Computed values

| compound | symmetry | case | method | remark | result | experiment |
|---|---|---|---|---|---|---|
| MgIrGa | #107 | biaxially strained by +2% in the (001) plane, cell otherwise fixed | HSE | - | mean density of states in a window of roughly ±0.2 eV centred on E_F 0.296 states/eV per atom; ⟨v_F⟩ 3.322 10⁵ m/s; energy difference ΔE with respect to the unstrained lattice 12.85 meV atom⁻¹; avg. in-plane stress (+ = tension) 6.244 GPa | - |
| Ru₅PtAl₆ | #12 | - | MACE-MPA-0 (machine-learned potential) | - | shear modulus (VRH average) 126.7 GPa; Young's modulus (Voigt–Reuss–Hill average) 317.7 GPa; highest zone-center phonon frequency of the computed cell 330.7 cm⁻¹; Hill-averaged Poisson ratio 0.254; v_L (polycrystal) 6.624 km s⁻¹; aggregate shear-wave velocity V_S 3.807 km s⁻¹ | - |
| Sr₂NiP | #38 | cell parameters taken from Ca₂NiP | r²SCAN | - | mean density of states in a window of roughly ±0.2 eV centred on E_F 0.575 states/eV per atom; ⟨v_F⟩ 2.826 10⁵ m/s; unscreened plasma energy averaged over polarisation directions 2.627 eV; orientationally averaged ρλ figure of merit 23.23 10⁻¹⁶ Ω m² | - |
| TiO2(B) | C2/m | - | r²SCAN | without LO-TO splitting | top zone-centre optical mode 851 cm⁻¹ | TiO2 (C2/m): highest zone-centre phonon = 857 cm⁻¹ (nanostructure, Raman spectroscopy) |